Computed values

[DFT-PBE] Al₂SeS, point defect P_Se in a sheet, substitution level 1/9 (remark: doubtful): net spin magnetisation per cell = 1 Bohr magnetons
[DFT-PBEsol] greenockite (CdS), (11-20) slab, 8.2 Å thick film: valence band maximum below the vacuum level = 6.13 eV; vs measured: CdS (P63mc): ionisation energy = 7.26 eV (photoemission)
[DFT (LDA)] Se₃S (Im-3m): mean density of states in a window of roughly ±0.4 eV centred on EF = 0.483 states/eV per atom, Voigt–Reuss–Hill shear modulus = 13.16 GPa, VRH Young's modulus = 37.65 GPa, Poisson's ratio (Voigt–Reuss–Hill average) = 0.431
[HSE06@PBE] ZrSiO₄, (001)-oriented film, ~13 Å thick, outermost O replaced by Se: valence band maximum below the vacuum level = 5.02 eV
[revTPSS] Cs₂TiF₆ (P-3m1), point defect O_F, dopant: O, 8.33%: net spin magnetisation per cell = 1 Bohr magnetons, maximum local spin moment = 0.728 Bohr magnetons
[DFT-PBEsol] Tl(11-20) slab (P6₃/mmc), 8.6 Å thick film: average nearest-neighbor distance = 3.273 Å, film thickness measured between the outermost atomic centers = 6.464 Å, minimum interatomic distance = 3.232 Å
[HSE06@PBE] KCNS(0 1 0) slab (Pbcm), 16.4 Å thick film: theoretical band-gap energy = 5.34 eV
[DFT-PBE] In2YAlN4 (Pm), Pb substituting for Y, 1 in 4: theoretical largest Eg near the Fermi energy = 0.714 eV, theoretical occupied-unoccupied gap = 0.000 eV
[HSE06@PBE] α-cristobalite SiO₂(0 0 1) slab, 6.9 Å thick film: theoretical lowest direct bandgap = 5.564 eV; vs measured: bulk SiO2 (P42/mnm): optical gap = 8.75 eV (single crystal, 290 K, optical absorption threshold)
[DFT-PBE] AlScGaN₃ (I4mm), point defect Cd_Ga, substitution level 1/5 (remark: doubtful: it includes the strain energy of another functional's geometry): ΔE_sub = 2.68 eV
[DFT (LDA)] willemite-II Si₃N₄, point defect v_Si⁰, supercell of 28 atoms, under silicon-rich conditions (remark: doubtful: it includes the strain energy of another functional's geometry): formation enthalpy = 11.34 eV
[DFT (LDA)] In₄Al₄P₄Sb₃As (R3m), point defect Pb_In (next to 3 P and 1 Sb), substitution level 1/8: theoretical occupied-unoccupied gap = 0.000 eV
[DFT-PBE] BiSbTe₃, isolated sheet: electron affinity χ = 4.25 eV
[DFT-PBEsol] alpha-Fe: mean density of states in a window of roughly ±0.4 eV centred on EF = 0.926 states/eV per atom, spin polarization near the Fermi level = 35.50 %, maximum local spin moment = 2.126 Bohr magnetons; vs measured: ordered moment = 2.2 μB (for Fe, polarized neutron diffraction)
[PET-OMAD-S (machine-learned potential)] Al₂CS (R-3m) (remark: without LO-TO splitting): highest phonon wavenumber at q = 0 (without LO–TO splitting) = 548 cm⁻¹
[LAK] BiAsFeAlO₆ (R3) (remark: doubtful: it includes the strain energy of another functional's geometry): energy of mixing ΔE_mix (reference states: Bi₂FeAlO₆ and As₂FeAlO₆, both in space group R3) = 26.72 meV atom⁻¹
[DFT-r2SCAN] MgZnO₂ (Cm): theoretical band-gap energy = 2.50 eV; vs measured: MgZnO2 (alloy, P63mc): band gap = 4.5 eV (film)
[DFT-PBEsol] ZnSiN₂ (R3m), point defect Nᵢ⁰, pure-element reservoirs, 28-atom supercell (remark: doubtful): formation enthalpy = 2.40 eV
[PBE+D3(BJ)] BaCd₂P₂ (P-3m1): theoretical largest Eg near the Fermi energy = 0.881 eV, theoretical occupied-unoccupied gap = 0.881 eV; vs measured: band gap = 1.46 eV (powder, photoluminescence)
[DFT-r2SCAN] Y₂LuScO₆ (R3) (remark: doubtful): CBM effective mass = 0.57 mₑ
[DFT-PBE] cubic PbF₂: speed of sound (longitudinal, polycrystalline) = 3.693 km s⁻¹, polycrystalline shear wave velocity = 1.593 km s⁻¹, elastic Debye temperature θD = 205.8 K; vs measured: longitudinal speed of sound = 3.407 km/s (fluorite, single crystal, 298 K, Hill average of single-crystal constants, resonance), transverse speed of sound = 1.717 km/s (fluorite, single crystal, 300 K, Hill average of single-crystal constants, ultrasonic pulse), Debye temperature = 219 K (cubic)
[DFT-PBEsol] m-HfO₂, point defect Cu_Hf, substitution level 1/8: a-axis lattice constant = 5.090 Å, b lattice parameter = 5.121 Å, c = 5.277 Å, average bond length at the dopant site (7 nearest neighbors) = 2.132 Å, relative change in mean atomic volume = -0.909 %
[DFT-PBEsol] AgAu (P4/mmm): V/N = 16.7 Å^3/atom
[WC] CsCl-type RuSi (Pm-3m), neutral Si vacancy, 32-atom cell: mean density of states in a window of roughly ±0.4 eV centred on EF = 0.278 states/eV per atom
[SevenNet-0 (machine-learned potential)] InGa₃O₆ (Pc): V/N = 10.5 Å^3/atom
[DFT-PBE] BaAg₂As₂ (I4/mmm), point defect v_Ba⁰, pure-element reservoirs, 25-atom supercell: formation enthalpy = 3.07 eV
[DFT-HSE06] SiGe (Imm2), (010) surface, 19.4 Å film, hydrogen-capped: valence band maximum below the vacuum level = 4.65 eV
[DFT-PBE] MgCd₃(1 1 1) slab (Pm-3m), 7.7 Å thick film: surface energy σ = 0.43 J m-2
[RPBE] Sc4AlInN6 (Cmmm), (010) surface, 6.7 Å film: valence band maximum below the vacuum level = 3.52 eV
[PET-OMAD-S (machine-learned potential)] Ta2AsP (Imm2): Voigt–Reuss–Hill shear modulus = 99.75 GPa, VRH Young's modulus = 254.9 GPa
[BLYP] In₂GaAlAs₄ (R3m), point defect v_Al⁰, pure-element reservoirs, 32-atom supercell (remark: doubtful: it includes the strain energy of another functional's geometry): formation enthalpy = 2.99 eV
[HSE06@PBE] AlAs, (10-10)-oriented film, ~14 Å thick, outermost As replaced by P: valence band maximum below the vacuum level = 5.88 eV